DFT results

Crystal  Space group  Method  Cell parameter a [angstrom]  expt.
L12 ScPt3  Pm-3m  hybrid DFT (HSE06)  3.970  a = 3.954 Å (diffraction)